First-principles data

Calculations on the (010) face of KYC4 (potassium yttrium carbide) (C2/m) (d_slab = 9.7 Å) with PBE yield a surface energy of 0.6 J/m².
Calculations on the (001) face of rock-salt SnSe (d_slab = 9.1 Å) with PBEsol (remark: doubtful: it includes the strain energy of another functional's geometry) yield a surface energy of 0.3 J/m².
Calculations on the (010) face of ordered In0.4Ga0.2Al0.4P (Cm) (d_slab = 6.0 Å) with PBE yield an ionization potential of 5.5 eV.
Calculations on Au3CdPb (P3m1) with revPBE yield a density of states within about 0.4 eV of the Fermi level of 0.333 states/eV per atom.
Calculations on the (110) surface of NiRu (P4/mmm) (10.9 Å film) with PBEsol yield a surface energy of 3.0 J/m².
With LDA, we obtain for NaCl-type SnS a volume of 23 Å³ per atom. As measured, it has a volume of 24.39 Å³/atom (diffraction).
Calculations on a sheet of SnGeTe3Se with LDA (remark: doubtful: it includes the strain energy of another functional's geometry) yield an energy of mixing from SnGeSe4 and SnGeTe4 as such sheets of 15.35 meV/atom.
With PET-OMAD-S (machine-learned potential), we obtain for the (010) face of ordered NbAs0.5P0.5 (Pc) (d_slab = 9.6 Å) a surface energy of 2.0 J/m².
Calculations on rock-salt TaC with revPBE yield a density of states within about 0.2 eV of the Fermi level of 0.308 states/eV per atom and a mean Fermi velocity of 9.803 10⁵ m/s.
With MACE-MPA-0 (machine-learned potential), we obtain for Ba2SrZr3O9 (barium strontium zirconium oxide) (P-3m1) a transverse speed of sound in a polycrystal of 3.857 km/s and an elastic Debye temperature of 515.5 K.
Calculations on the (10-10) face of Sc2InN3 (scandium indium nitride) (P-3m1) (d_slab = 11.2 Å) with SevenNet-0 (machine-learned potential) yield a surface energy of 2.1 J/m².
Calculations on ScVSi2 (scandium vanadium silicide) (Pmn2_1) with PBE yield a lattice constant a of 3.621 Å, a lattice constant b of 6.754 Å and a lattice constant c of 5.053 Å.
With r²SCAN, we obtain for the (11-20) surface of AgCu (P3m1) (8.2 Å film) a work function of 4.2 eV.
Calculations on the (110) face of GaP (gallium phosphide) (d_slab = 9.7 Å) with r²SCAN yield an ionization potential of 5.6 eV. Measurements on the (110) surface of GaP (F-43m) find an ionisation energy of 6.01 eV ((110) face).
With PET-OMat-S (machine-learned potential), we obtain for MoGeSi (I4mm) (remark: without LO-TO splitting) a top optical phonon of 336 cm⁻¹.
With LDA, we obtain for the (11-20) face of ferroelectric TaLiO3 (R3c) (d_slab = 5.2 Å) a calculated band gap of 3.7 eV. As measured, bulk TaLiO3 (R3c) has an optical gap of 4.64 eV (single crystal, optical absorption).
With PBEsol, we obtain for a neutral As vacancy in In3AsSb2 (P3m1) (24-atom cell) a mean outward shift of the defect site's first shell of neighbours of -0.284 Å and a largest shift of a host atom of 1.032 Å.
With PBE, we obtain for a neutral N vacancy (site 2 of 8) in HfSi2N4 (Pm) (28-atom cell) (remark: doubtful: the moment doesn't fit the electron count, so bands are partly filled on this k-mesh) a net spin moment of the cell of 0.875 μB and a largest spin moment on one atom of 0.198 μB.
Calculations on N substituting for C (site 2 of 6) in ZrSiC2 (P3m1) (1 in 24) with PBEsol (remark: doubtful: the moment doesn't fit the electron count, so bands are partly filled on this k-mesh) yield a net spin moment of the cell of 0.512 μB and a largest spin moment on one atom of 0.018 μB.
Calculations on a neutral W monovacancy (V_W) in W2MoSi6 (tungsten molybdenum silicide) (C222) (36-atom supercell, referenced to the pure elements) with PET-OMat-S (machine-learned potential) yield a defect formation energy of 2.3 eV.
With r²SCAN+rVV10, we obtain for a neutral Sn self-interstitial (Sn_i) in Sn4As3 (tin arsenide) (R-3m) (28 atoms/cell) a density of states within about 0.4 eV of the Fermi level of 0.309 states/eV per atom.
With HSEsol, we obtain for ordered In0.5Ga0.5As0.5Sb0.5 (Pmm2) (remark: doubtful: the step to a band edge, which was taken from another method's bands, may not hold here) a calculated band gap of 0.0 eV.
With PET-MAD-S 1.6 (machine-learned potential), we obtain for a neutral Te-on-In antisite in In2GaTe3 (P-3m1) (24-atom cell, from the pure elements) a defect formation energy of 1.2 eV.
With PBE, we obtain for the (010) face of orthorhombic WP2 (d_slab = 11.2 Å) a density of states within about 0.2 eV of the Fermi level of 0.380 states/eV per atom.
With PBE+D3(BJ), we obtain for the (110) surface of RbKBrI (P4/mmm) (3.5 Å film) a surface energy of 0.2 J/m².
Calculations on the (100) face of Ag-Al compound Ag3Al (Pmmn) (d_slab = 4.6 Å) with EAM (force field) yield a surface energy of 0.9 J/m².
Calculations on the (111) face of W (d_slab = 10.9 Å) with PBE yield a surface energy of 3.5 J/m². Experiment gives W (Im-3m) a mean surface energy of 2.9 J/m² (crystal-vapour).
With PBEsol, we obtain for the (010) face of FeCoB2 (iron cobalt boride) (Pmc2_1) (d_slab = 3.9 Å) a density of states within about 0.2 eV of the Fermi level of 0.924 states/eV per atom, a spin polarisation near the Fermi level of -79.42 % and a largest spin moment on one atom of 2.257 μB.
Calculations on a neutral P monovacancy (V_P) in GaAl2B3N3P3 (P31m) (36 atoms/cell) with PBE+D3(BJ) yield a net spin moment of the cell of 0.967 μB and a largest spin moment on one atom of 0.090 μB.
Calculations on the (001) face of HAlO2 (Pa-3) (d_slab = 7.1 Å) with HSE06@PBE yield a calculated band gap of 5.8 eV.
Calculations on the (001) face of B1 MgSe (d_slab = 13.6 Å) with r²SCAN yield a mean distance to the nearest neighbour of 2.684 Å, a distance between the film's outermost nuclei of 11.12 Å and a shortest distance between two atoms of 2.612 Å.
With PBE+D3(BJ), we obtain for the (11-20) face of ordered Mg0.5Zn0.5O (R3m) (d_slab = 4.9 Å) (remark: doubtful: it includes the strain energy of another functional's geometry) a surface energy of 1.7 J/m².